We ran DFT (r2SCAN) on molybdenum-site tungsten in Hf-Mo-Fe compound Hf2MoFe3 (space group R-3m) (1 of 4 replaced) (remark: not the ground state) and found that its density of states N(E) averaged over approximately EF ± 0.4 eV is 0.668 states/eV per atom, its DOS spin polarization near EF is 19.98 %, its total spin moment ms of the cell is 21.17 μB and its highest spin magnetic moment among all atomic sites is 2.410 μB.
When iron-site ruthenium in niobium iron boride (Nb2FeB2) (space group P4/mbm) (1 of 6 replaced) is calculated with DFT (PBEsol), the ΔE_sub is 0.0 eV.
When the (11-20) surface of KMnVF6 (space group P312) (8.2 Å film) is calculated with DFT (PBEsol), the ionization potential is 4.4 eV.
When undoped LaNbO4 (monoclinic fergusonite, C2/c) is measured, the band gap is 4.35 eV (powder, UV-vis diffuse reflectance). When Ta substituting for La in fergusonite LaNbO4 (space group C2/c) (1 in 4) is calculated with DD-RSH-CAM, the calculated widest gap in the density of states around EF is 3.028 eV, the calculated highest occupied to lowest unoccupied eigenvalue gap is 2.210 eV, the total spin moment ms of the cell is 2 μB and the highest spin magnetic moment among all atomic sites is 0.565 μB.